Calculated properties

GGA-PBE gives Y2C (R-3m) (-2% biaxial strain in the (0001) plane) a cell volume per atom of 22.3 Å3/atom. When unstrained Y2C (R-3m) is measured, the volume is 22.71 Å³/atom (diffraction). PET-OMat-S (machine-learned potential) predicts that NaTl-type LiCd (Fd-3m) has a cell volume per atom of 19.2 Å3/atom. GGA-PBEsol predicts that AlTaCN (P3m1) has a cell volume per atom of 12.4 Å3/atom. PET-OMAD-S (machine-learned potential) predicts that B3 ZnO has a cell volume per atom of 11.8 Å3/atom. Experimentally, ZnO (P63mc) has a volume of 11.90 Å³/atom (298 K, diffraction). PET-OMAD-S (machine-learned potential) gives vacancy-ordered double perovskite Cs2SnCl6 (Fm-3m) (at 4.5 GPa) a cell volume per atom of 25.1 Å3/atom. Experimentally, Cs2SnCl6 (Fm-3m) at ambient pressure has a volume of 30.77 Å³/atom (diffraction). revPBE+D3(BJ) gives BaZn (Pm-3m) a cell volume per atom of 32.8 Å3/atom. r2SCAN+D3(BJ) gives L12 Ag3Au (Pm-3m) a cell volume per atom of 16.9 Å3/atom. GGA-PBE predicts that A15 Nb3Ir has a cell volume per atom of 17.1 Å3/atom. Experiment gives it a volume of 16.92 Å³/atom (diffraction). GGA-PBE gives SiC (P3m1) (+0.75% (0001) biaxial strain) a cell volume per atom of 11.1 Å3/atom. Experiment gives unstrained SiC (R3m) a volume of 10.34 Å³/atom (diffraction). revPBE gives γ-ZrH (P42/mmc) a cell volume per atom of 13.2 Å3/atom. Experimentally, ZrH (P42/mmc) has a volume of 13.01 Å³/atom (diffraction). GGA-PBEsol gives SnZnS2 (P-4m2) a cell volume per atom of 25.0 Å3/atom. GGA-PBEsol predicts that NiAs-type IrSn (+0.8% (0001) biaxial strain) has a cell volume per atom of 19.4 Å3/atom. Experimentally, unstrained IrSn (P63/mmc) has a volume of 19.05 Å³/atom (diffraction). GGA-PBEsol predicts that L10 NiCu (P4/mmm) has a cell volume per atom of 10.8 Å3/atom. PET-OMAD-S (machine-learned potential) gives otavite (CdCO3) (at 3 GPa) a cell volume per atom of 11.1 Å3/atom. In experiments on CdCO3 (R-3c) at ambient pressure, the volume is 11.39 Å³/atom (diffraction). GGA-PBEsol predicts that zinc blende CdTe (at 4.5 GPa) has a cell volume per atom of 31.3 Å3/atom. When CdTe (F-43m) at ambient pressure is measured, the volume is 34.01 Å³/atom (diffraction). GGA-PBEsol gives Ni2C (I4/mcm) a cell volume per atom of 8.4 Å3/atom. MACE-MPA-0 (machine-learned potential) predicts that CaCSe3 (R-3c) (remark: doubtful: it relaxed to a cell whose proportions differ from the given one's by over 8%) has a cell volume per atom of 27.0 Å3/atom. RPBE predicts that ZnGeN2 (R-3m) (+1.2% biaxial strain in the (0001) plane) has a cell volume per atom of 10.3 Å3/atom. In the lab, unstrained ZnGeN2 (Pna21) shows a volume of 11.40 Å³/atom (diffraction). PET-OMat-S (machine-learned potential) gives wurtzite ZnS (P63mc) (+0.75% (0001) biaxial strain) a cell volume per atom of 20.4 Å3/atom. When unstrained ZnS (P63mc) is measured, the volume is 19.81 Å³/atom (diffraction). GGA-PBE gives AuAg2Sn (P-6m2) a cell volume per atom of 20.2 Å3/atom. SevenNet-l3i5 (machine-learned potential) predicts that NaTaAs2 (R-3m) has a cell volume per atom of 21.4 Å3/atom. PET-OMAD-S (machine-learned potential) predicts that AlB2P2As (I-4m2) (ε_[001] = +1.5%, uniaxial) has a cell volume per atom of 15.0 Å3/atom. GGA-PBE predicts that CuAl4 (I4/mmm) has a cell volume per atom of 15.3 Å3/atom. GGA-PBEsol gives purple plague (AuAl2) (+0.8% (110) biaxial strain) a cell volume per atom of 18.2 Å3/atom. Experiment gives unstrained AuAl2 (Fm-3m) a volume of 18.00 Å³/atom (diffraction). r2SCAN+D3(BJ) predicts that Ti3CN2 (P-3m1) has a cell volume per atom of 9.6 Å3/atom. PET-OMAD-S (machine-learned potential) gives HfTaCu2 (P-6m2) a cell volume per atom of 15.8 Å3/atom. PET-OMAD-S (machine-learned potential) predicts that LuTl3 (Pm-3m) has a cell volume per atom of 25.3 Å3/atom. Experimentally, it has a volume of 24.94 Å³/atom (diffraction). AM05+U gives zinc blende BeSe a cell volume per atom of 17.0 Å3/atom. DFT-LDA predicts that beta-PbO2 has a cell volume per atom of 13.7 Å3/atom. Measurements on it find a volume of 13.88 Å³/atom (diffraction). AM05 gives CaCu5-type YCu5 a cell volume per atom of 14.2 Å3/atom. As measured, it has a volume of 14.76 Å³/atom (diffraction). GGA-PBE predicts that NaCl-type ScAs has a cell volume per atom of 20.7 Å3/atom. As measured, it has a volume of 20.39 Å³/atom (diffraction). GGA-PBEsol predicts that zinc-blende GaAs (F-43m) (at 2 GPa) has a cell volume per atom of 22.4 Å3/atom. Measurements on GaAs (F-43m) at ambient pressure find a volume of 22.59 Å³/atom (diffraction).